With DFT (PBEsol), we obtain for tausonite (strontium titanate) (+2% biaxial strain in the (001) plane) (remark: without LO-TO splitting) a highest zone-center phonon of 534 cm⁻¹. As measured, unstrained SrTiO3 (cubic perovskite, Pm-3m) has a highest zone-centre phonon of 546 cm⁻¹ (earlier experimental reports). With PET-OMat-S+D3(BJ) (machine-learned potential), we obtain for Al2TeSe in R3m (remark: without LO-TO splitting) a highest zone-center phonon of 443 cm⁻¹. With DFT (PBEsol), we obtain for HfZrTi2O8 in P-4m2, #115 (remark: without LO-TO splitting) a highest zone-center phonon of 680 cm⁻¹. Calculations on B2NP in Cmm2, #35 (at 6 GPa) with GFN1-xTB (tight binding) (remark: without LO-TO splitting) yield a highest zone-center phonon of 1219 cm⁻¹. Calculations on CdAl2GeO6 in R3, #146 with SevenNet-l3i5 (machine-learned potential) (remark: without LO-TO splitting) yield a highest zone-center phonon of 704 cm⁻¹. With SevenNet-l3i5 (machine-learned potential), we obtain for Y2ScBN4 in I4/mmm, #139 (remark: without LO-TO splitting) a highest zone-center phonon of 672 cm⁻¹. With PET-OMAD-S (machine-learned potential), we obtain for InGa2P3 in P3m1, #156 (-2.4% biaxial strain in the (11-20) plane) (remark: without LO-TO splitting) a highest zone-center phonon of 380 cm⁻¹. With DFT (PBE), we obtain for Ca3CdF8 in Pm-3m, #221 (remark: without LO-TO splitting) a highest zone-center phonon of 380 cm⁻¹. Calculations on MgCdZn2O4 in R3m with MACE-MPA-0+D3(BJ) (machine-learned potential) (remark: without LO-TO splitting) yield a highest zone-center phonon of 597 cm⁻¹. Calculations on CuPt-ordered InGaP2 with DFT (PBEsol) (remark: without LO-TO splitting) yield a highest zone-center phonon of 352 cm⁻¹. In experiments on InGaP2 (alloy, F-43m), the highest zone-centre phonon is 372 cm⁻¹ (infrared transmission). With GFN1-xTB (tight binding), we obtain for TiIn3N4 in Pm-3m, #221 (remark: without LO-TO splitting) a highest zone-center phonon of 426 cm⁻¹. Calculations on tetragonal BiOCl in P4/nmm (at 8 GPa) with PET-OMat-S+D3(BJ) (machine-learned potential) (remark: without LO-TO splitting) yield a highest zone-center phonon of 506 cm⁻¹.